Ba2AgCuAs2 [P-6m2]
functional: r2SCAN meta-GGA
lowest optical phonon frequency at Γ (imaginary shown as negative): 68.62 cm⁻¹

titanite-type CaGe2O5 [C2/c], -3% uniaxial strain along [010], other dimensions held
functional: r2SCAN meta-GGA
lowest optical phonon frequency at Γ (imaginary shown as negative): 84.42 cm⁻¹
mean clamped-ion dielectric constant: 3.512
orientationally averaged refractive index in the long-wavelength limit: 1.874

TaRhNiCu [I-4m2]
functional: HSE06 hybrid DFT
electronic density of states near the Fermi level (within about 0.2 eV): 0.366 states/eV per atom
average v<sub>F</sub>: 5.954 10⁵ m/s

rhombohedral PbZrO<sub>3</sub> [R3m]
functional: DFT (PBEsol)
remark: doubtful: two programs disagree under PBEsol
volume: 14.5 A^3/atom
lab value: PbZrO3 (Pbam): volume 14.27 Å³/atom (100 K, diffraction)

BaCaIn2Al2Te8 [P422], -3% biaxial strain in the (001) plane, other dimensions held
functional: DFT (PBEsol)
remark: doubtful
ε<sub>s</sub>: 14.0

InGa<sub>3</sub>Al<sub>2</sub>P<sub>4</sub>As<sub>2</sub> [Cm]
functional: GFN1-xTB (tight binding)
maximum zone-centre phonon frequency ω<sub>max</sub> of the modelled cell: 405.0 cm⁻¹

Hf<sub>2</sub>Zr<sub>3</sub>NbN<sub>6</sub> [P-6m2]
functional: r2SCAN meta-GGA
phonon-limited basal-plane resistivity at 300 K: 79.44 uOhm cm
phonon-limited resistivity along the c axis at 300 K: 26.30 uOhm cm
EPC constant λ: 0.642
average distance an electron travels between collisions at 300 K: 4.300 nm

RuPt [P4/nmm]
functional: MACE-MPA-0 (machine-learned potential)
lowest optical phonon frequency at Γ (imaginary shown as negative): 84.75 cm⁻¹